lithium tantalate (LiTaO3) (P4/mbm, no. 127)
functional: PET-OMAD-S+D3(BJ) (machine-learned potential)
G_Hill: 102.8 GPa
polycrystalline Young's modulus (Hill): 254.6 GPa
single-crystal elastic constant C11: 257.4 GPa
single-crystal elastic constant C12: 126.0 GPa
single-crystal elastic constant C13: 47.99 GPa
single-crystal elastic constant C33: 536.9 GPa
expt.: LiTaO3 (R3c): Young's modulus 200 GPa (approximate value); LiTaO3 (trigonal, R3c): shear modulus 92.02 GPa (298 K, Hill average of single-crystal elastic constants)

palladium (Pd)
functional: GFN1-xTB (tight binding)
G_Hill: 8.47 GPa
polycrystalline Young's modulus (Hill): 24.94 GPa
single-crystal elastic constant C11: 151.0 GPa
single-crystal elastic constant C12: 148.5 GPa
single-crystal elastic constant C44: 22.56 GPa
expt.: shear modulus 48.3 GPa, Young's modulus 113 GPa (polycrystal, 291 K, cast, static or longitudinal vibrations), C11 227.1 GPa (fcc, 298 K), C12 176.04 GPa (single crystal, 300 K), C44 71.7 GPa (at room temperature, on a single crystal)

alpha-zirconium monosilicide, -1.5% biaxial strain in the (001) plane
functional: r²SCAN
DOS near EF (about ±0.2 eV): 0.261 states/eV per atom
E_strain: 8.254 meV per atom
avg. in-plane stress (+ = tension): -5.147 GPa

ZnTiSb2 (R3m)
functional: PET-OMAD-S (machine-learned potential)
formation energy per atom: 0.18 eV/atom

Hf3S3Te2Se (P31m, no. 157), +2% uniaxial strain along [11-20]
functional: PBE+D3(BJ)
E_strain: 2.760 meV per atom
uniaxial stress (tension positive): 1.950 GPa

WV2MoO10 (P-4), +2% uniaxial strain along [100], other dimensions held
functional: PET-OMat-S+D3(BJ) (machine-learned potential)
E_strain: 2.052 meV per atom
uniaxial stress (tension positive): 2.520 GPa

ordered MoSe1.5Te0.5 (P3m1, no. 156), +0.5% uniaxial strain along [11-20]
functional: PBE+D3(BJ)
mean transverse normal strain: -0.095 %

dimolybdenum nitride (Mo2N) (R-3m, no. 166)
functional: LAK
remark: doubtful: it includes the strain energy of another functional's geometry
formation energy per atom: -0.25 eV/atom
expt.: Mo2N (phase not stated): formation enthalpy -19.5 kcal/mol (298.15 K, combustion calorimetry)

KCuH2O2 (C2, no. 5)
functional: PET-OMAD-S (machine-learned potential)
V/N: 13.7 Å³ per atom

AuBiSSe (R3m), at 3 GPa
functional: PBE
computed bandgap: 0.96 eV

ReMoO6 (P4mm, no. 99)
functional: LDA
DOS near EF (about ±0.2 eV): 0.161 states/eV per atom

half-Heusler NbCoSb, +2.4% biaxial strain in the (001) plane
functional: PBEsol
lowest ω_opt(Γ) (< 0 if imaginary): 172.1 cm^-1

BaCu2PBr (I4mm, no. 107)
functional: MS2
computed bandgap: 0.18 eV

CuPt-ordered Ga0.5Al0.5As, at 1 GPa
functional: LDA
remark: without LO-TO splitting
top zone-centre optical mode: 372 cm^-1

ScAl2As3 (P-6m2), on the lattice of ScAl2P3
functional: PBE
mean distance to the closest neighbouring atom: 2.551 Å
average of the 6 shortest interatomic distances from the As site: 2.581 Å

HfGeO4 (Pc)
functional: LDA
electron band mass: 0.57 mₑ